Calculated properties

compound & space group & case & method & result & experiment \\
\hline
Al$_{3}$Ga$_{2}$NP$_{4}$ & Cm & -1.5% equibiaxial strain in (100), other strain components zero & PET-OMAD-S (machine-learned potential) & strain energy 5.935 meV per atom; average in-plane normal stress (+ tensile, − compressive) -3.625 GPa & - \\
YTe2I2 & - & sheet & PBEsol & ionization potential 5.6 eV & - \\
FeB-type manganese monoboride & Pnma & - & PBEsol & lattice parameter a 5.380 Å; cell length b 2.971 Å; unit-cell edge length c 4.077 Å; mass density 6.703 g cm⁻³; avg. NN distance r$_{NN}$ 1.974 Å & a = 5.563, b = 2.977, c = 4.147 Å (300 K, diffraction, on the paper's own axes), density = 6.45 g/cm³ (orthorhombic, 298 K) \\
GaInNSb & R3m & - & PBE+D3(BJ) & calculated VBM–CBM gap 0.0 eV & - \\
BiSbSe$_{2}$Te & R3m & -1.2% equibiaxial strain in (0001) & LDA & calculated VBM–CBM gap 0.2 eV & unstrained BiSbSe2Te (tetradymite solid solution, R-3m): band gap = 0.3 eV (77 K, scanning tunneling spectroscopy) \\
indium nitride (InN) & P6$_{3}$/mmc & - & PBE0 & calculated VBM–CBM gap 0.6 eV & InN (P63mc): band gap = 0.7 eV (approximate) \\
barium hafnium sulfide (BaHfS$_{3}$) & P3m1 & - & optB88-vdW & formation energy per atom -1.9 eV/atom & - \\
AuPd$_{4}$Zn$_{2}$Zr & R$\bar{3}$m & - & SevenNet-l3i5 (machine-learned potential) & average volume per atom 16 Å3/atom & - \\